Calculated properties

## SeZn (P42/mnm)
r2SCAN+rVV10 results
magnetic moment: 0.00 μB per atom

## Bi2O3 (Pnma)
r2SCAN+rVV10 results
average volume per atom: 17.4 Å³/atom
experiment: Bi2O3 (P-421c): volume = 16.88 Å³/atom (diffraction)

## O4ScTa (P21/c)
r2SCAN results
bulk elastic modulus: 213 GPa

## Sc2TiN3 (P-3m1), spin-orbit: if heavy
r2SCAN with the coupling to phonons results
linear specific heat coefficient γel (r2SCAN, incl. any SOC correction): 4.16 mJ/(mol K²)

## ScGaN2 (P3m1)
r2SCAN+rVV10 results
magnetic moment: 0.00 μB per atom

## MgMoN2 (P63/mmc)
r2SCAN+rVV10 results
magnetic moment: 0.00 μB per atom

## Lu7Mn9Te32 (P4mm)
r2SCAN+rVV10 results
average volume per atom: 29.9 Å³/atom

## Cu3GeS4 (P-43m), (111)-oriented surface
r2SCAN+rVV10 results
surface formation energy: 0.45 J m-2